{"formula": "ZrMoGe2Sb2", "sg": "P4mm", "xc": "PET-MAD-S 1.6 (machine-learned potential)", "ΔEf [eV per atom]": -0.3}
{"formula": "MgZr2Rh", "sg": "P4mm", "case": "at a pressure of 1.5 GPa", "xc": "PBEsol", "remark": "without LO-TO splitting", "top zone-centre optical mode [cm-1]": 291}
{"formula": "chalcopyrite AgGaS2", "sg": "I-42d", "xc": "r2SCAN+D3(BJ)", "volume [Å³/atom]": 21, "observed": "volume = 21.30 Å³/atom (diffraction)"}
{"formula": "Ti2AlRh", "sg": "P4/mmm", "xc": "AM05", "lowest optical phonon frequency at Γ (imaginary shown as negative) [cm-1]": 137.5}
{"formula": "barium dicarbide", "sg": "C2/c", "xc": "DD-RSH-CAM", "calculated electronic band gap [eV]": 4.8}
{"formula": "TaMo2WN4", "sg": "Amm2", "xc": "rMS-RPBEl", "volume [Å³/atom]": 10}
{"formula": "Ca3Ga2O6", "sg": "I4/mmm", "case": "at a pressure of 3 GPa", "xc": "r2SCAN+D3(BJ)-ATM", "static εr": 27}
{"formula": "hexagonal boron nitride", "case": "at a pressure of 2 GPa", "xc": "PBEsol on HSE06 bands + SOC", "remark": "doubtful", "300 K electron mobility along the crystallographic c-axis [cm2/V·s]": 5.392, "observed": "BN (hexagonal, P63/mmc) at ambient pressure: electron mobility = 50 cm²/(V s)"}
{"formula": "TiCoCuAl", "sg": "Pmmm", "xc": "LAK", "remark": "doubtful: it includes the strain energy of another functional's geometry", "ΔEf [eV per atom]": -0.2}
{"formula": "MoZn2Al", "sg": "P4/mmm", "case": "[100], [001] shear strain component = +4.5%", "xc": "OFR2", "electronic density of states near the Fermi level (within about 0.2 eV) [states/eV per atom]": 0.613, "mean Fermi velocity ⟨vF⟩ [10⁵ m/s]": 3.452, "strain energy [meV per atom]": 9.526, "shear stress τ [GPa]": 4.755}
{"formula": "RuRh2Pt", "sg": "I-4m2", "case": "uniaxial strain ε = +1% along [001]", "xc": "r²SCAN", "unit cell dimension a [Å]": 3.804, "unit-cell edge length c [Å]": 7.780, "density [g/cm³]": 14.81, "average nearest-neighbor distance [Å]": 2.690, "smallest first-neighbour distance of rhodium [Å]": 2.690, "d_max from Rh to its first coordination shell [Å]": 2.720}
{"formula": "CaLaRhPt", "sg": "Amm2", "case": "in the CaLaRhNi lattice", "xc": "MACE-MPA-0 (machine-learned potential)", "lowest optical phonon frequency at Γ (imaginary shown as negative) [cm-1]": 59.92}
{"formula": "dimanganese phosphide", "sg": "I4/mcm", "xc": "LDA", "lowest optical phonon frequency at Γ (imaginary shown as negative) [cm-1]": 204.5}
{"formula": "CaPb4Se3S2", "sg": "Cm", "xc": "PBEsol", "volume [Å³/atom]": 27}
{"formula": "LaHf2In3", "sg": "P4/mmm", "xc": "PBEsol", "lowest optical phonon frequency at Γ (imaginary shown as negative) [cm-1]": 66.29}
{"formula": "InSbSeTe2", "sg": "C2/m", "case": "+1% uniaxial strain along [010]", "xc": "rVV10", "remark": "without LO-TO splitting", "top zone-centre optical mode [cm-1]": 165}
{"formula": "M-type yttrium orthotantalate", "case": "uniaxial strain ε = +2% along [100]", "xc": "PBEsol", "volume [Å³/atom]": 12, "observed": "unstrained YTaO4 (P2/c): volume = 12.21 Å³/atom (diffraction)"}
{"formula": "B2 NiMn", "sg": "Pm-3m", "case": "-1.6% uniaxial strain along [110]", "xc": "HSE06", "electronic density of states near the Fermi level (within about 0.2 eV) [states/eV per atom]": 0.132, "DOS spin polarization near EF [%]": 100, "largest local magnetic moment (spin contribution) [Bohr magnetons]": 4.064, "strain energy [meV per atom]": 1.652, "uniaxial stress (+ tensile, − compressive) [GPa]": -3.163}
{"formula": "tin sesquiselenide", "sg": "R-3m", "xc": "SCAN+rVV10", "volume [Å³/atom]": 26}
{"formula": "BaSr2O3", "sg": "Immm", "xc": "r²SCAN", "ΔEf [eV per atom]": -2.8}
{"formula": "In6GaP2As5", "sg": "R3m", "xc": "BEEF-vdW", "remark": "doubtful: it includes the strain energy of another functional's geometry", "ΔEf [eV per atom]": -0.2}
{"formula": "Cd4MgHgSe5Te", "sg": "Cm", "xc": "AM05", "remark": "doubtful: it includes the strain energy of another functional's geometry", "ΔEf [eV per atom]": -0.6}
{"formula": "Ti2NbAlC2", "sg": "P3m1", "xc": "MACE-MPA-0 (machine-learned potential)", "G_Hill [GPa]": 109.8, "Young's modulus (Voigt–Reuss–Hill average) [GPa]": 269.3, "second-order elastic constant C11 [GPa]": 355.9, "second-order elastic constant C12 [GPa]": 118.1, "second-order elastic constant C13 [GPa]": 80.14, "second-order elastic constant C33 [GPa]": 243.2}
{"formula": "NiAs-type niobium(II) sulfide", "sg": "P6_3/mmc", "case": "ε_biax = -3% in the (10-10) plane", "xc": "r²SCAN", "unit-cell edge length c [Å]": 6.429, "density [g/cm³]": 6.841, "average nearest-neighbor distance [Å]": 2.492, "smallest first-neighbour distance of niobium [Å]": 2.492, "d_max from Nb to its first coordination shell [Å]": 2.501, "(10-10) out-of-plane strain [%]": 3.267, "observed": "unstrained NbS (NiAs type, P63/mmc): a = 3.32, c = 6.46 Å (with excess S, X-ray powder diffraction)"}